Calculated properties

* hexagonal Al4SiC4, -1% [0001] uniaxial strain: MVS theoretical band gap Eg 1.63 eV [measured: unstrained Al4SiC4 (hexagonal wurtzite-type Al4SiC4, P63mc): band gap 2.5 eV (phase modulated spectroscopic ellipsometry)]